Simulation summary

TaCo2 (#227) by TM → calculated Eg 0.00 eV
ordered SnSe0.5S0.5 (#6), superlattice with a 3 + 3 repeat by evGW0@r²SCAN → calculated Eg 0.64 eV
HfTiNi3CuGa2 (#156), superlattice with a 2 + 2 repeat by LDA → calculated Eg 0.00 eV
Li2Au2SeS (Amm2), 1 + 1 superlattice by TM → calculated Eg 1.06 eV
Ba3SrCa4Sn2Si2 (#6), superlattice with a 1 + 1 repeat by HSEsol → calculated Eg 0.65 eV
Cu4Ge2TeSSe4 (#8), superlattice with a 1 + 1 repeat by r²SCAN → calculated Eg 0.26 eV
LaAuInGa2 (Imm2) by LDA+SOC → calculated Eg 0.00 eV
ordered Ru2Si0.5Ge0.5 (#26), superlattice with a 1 + 1 repeat by HSE06 → calculated Eg 0.00 eV
Mg2Ga2S5, two-dimensional structure by HISS → calculated Eg 3.08 eV
Hf2TaNbMn4 (#123), superlattice with a 1 + 1 repeat by SCAN → calculated Eg 0.00 eV
Hg3ZnS2Te2 (#156) by SCAN → calculated Eg 0.00 eV
Hf2ZrScNb4 (#35), superlattice with a 1 + 1 repeat by vdW-DF2 → calculated Eg 0.00 eV
PtAlIn (#129), superlattice with a 1 + 1 repeat by MS-B86bl → calculated Eg 0.00 eV
WPtCu (#129) by LDA → calculated Eg 0.00 eV
PtGeTe (#198) by TASK → calculated Eg 0.44 eV
LiHg2InS4 (#82) by AM05 → calculated Eg 1.11 eV
Co5Cu (P-6m2) by PBEsol+DMFT → calculated Eg 0.00 eV
Cr4BC (#127), superlattice with a 2 + 2 repeat by HSE06 → calculated Eg 0.00 eV
cobalt monosilicide (CoSi) (#62) by HSE06 → calculated Eg 0.00 eV
A15 Mo3Ga by HSE06 → calculated Eg 0.00 eV; vs experiment: band gap 0 eV (a metal, no gap)
Cu5Sn (#155) by LDA → calculated Eg 0.00 eV; vs experiment: Cu5Sn (phase not stated): band gap 0 eV (metallic, no gap)
Sc2Ir4SnGe (#123), superlattice with a 1 + 1 repeat by WC → calculated Eg 0.00 eV
Ag2ScAlO4 (P2/m), 1 + 1 superlattice by HISS → calculated Eg 3.79 eV
Zr3Ru2Ir (#123) by r²SCAN → calculated Eg 0.00 eV